DFT results

Task: estimate the HSE06 hybrid DFT result for monoclinic gadolinium bismuth iron oxide GdBiFe2O6 in P2_1/m, No. 11.
Answer: calculated Eg (direct) 3.27 eV and calculated band gap with SOC 3.14 eV
When GdBiFe2O6 (alloy, Pnma) is measured, the band gap is 1.8 eV (UV-vis absorption).

Q: What does HSE06 hybrid DFT give for tetragonal cadmium gallium tin arsenide CdGa2SnAs4 in I-42m, No. 121?
A: The calculated Eg (direct) is 0.63 eV.

Task: estimate the HSE06+D3 result for tetragonal CdZnGe2P4 in I-4, No. 82.
Answer: calculated Eg (direct) 2.08 eV, calculated band gap with SOC 1.95 eV, ρ 4.53 g/cm^3 and energy above the lowest-energy combination of other phases 10 meV/atom

Q: What does HSE06 hybrid DFT give for rhombohedral gallium aluminum oxide GaAlO3 in R-3, No. 148?
A: The calculated Eg (direct) is 6.17 eV.
In the lab, GaAlO3 (alloy, R-3c) shows a band gap of 6.45 eV (film, XPS energy-loss onset).

Q: What does HSE06 hybrid DFT give for Fe2CoAs2P4 in Pbca?
A: The calculated Eg (direct) is 1.57 eV.

Task: estimate the HSE06 hybrid DFT result for trigonal magnesium selenide Mg6Se7 in P-3m1, No. 164.
Answer: calculated Eg (direct) 2.03 eV

Task: estimate the r2SCAN0 result for tetragonal Sr3SiO5 in P4/ncc, No. 130.
Answer: calculated Eg (direct) 6.84 eV, ρ 4.79 g/cm^3 and energy above the lowest-energy combination of other phases 6 meV/atom

Q: What does HSE06 hybrid DFT give for tetragonal Ba3Sn2O5S2 in P4/mmm, No. 123?
A: The calculated Eg (direct) is 1.50 eV.

Task: estimate the HSE06 hybrid DFT result for cubic barium lanthanum telluride BaLa2Te4 in Fd-3m, No. 227.
Answer: calculated Eg (direct) 2.57 eV, ρ 4.73 g/cm^3 and energy above the lowest-energy combination of other phases 106 meV/atom

Task: estimate the HSE06 hybrid DFT result for Ag6GeO4(SeO4) in I41/amd.
Answer: calculated Eg (direct) 0.71 eV

Task: estimate the HSE06 hybrid DFT result for CuCrS2 in R3m.
Answer: calculated Eg (direct) 2.24 eV
In experiments on CuCrS2 (R3m), the smallest direct gap is 1.21 eV (nanostructure, UV-vis-NIR absorption).

Task: estimate the r2SCAN meta-GGA result for Sr3WO6 in P21/c.
Answer: calculated Eg (direct) 3.68 eV

Q: What does HSE06 hybrid DFT give for cubic hafnium nickel antimonide Hf3Ni3Sb4 in I-43d, No. 220?
A: The calculated Eg (direct) is 0.99 eV.

Q: What does HSE06 hybrid DFT give for rhombohedral ordered In0.5Ga0.5S in R3m, No. 160?
A: The calculated Eg (direct) is 1.94 eV and the calculated band gap with SOC is 1.94 eV.

Q: What does HSE06 hybrid DFT give for InAlO3 in Pna21?
A: The calculated Eg (direct) is 4.14 eV and the calculated band gap with SOC is 4.12 eV.

Task: estimate the HSE06 hybrid DFT result for trigonal yttrium aluminum nitride YAlN2 in P3_121, No. 152.
Answer: calculated Eg (direct) 4.70 eV, calculated band gap with SOC 4.46 eV, ρ 4.58 g/cm^3 and energy above the lowest-energy combination of other phases 145 meV/atom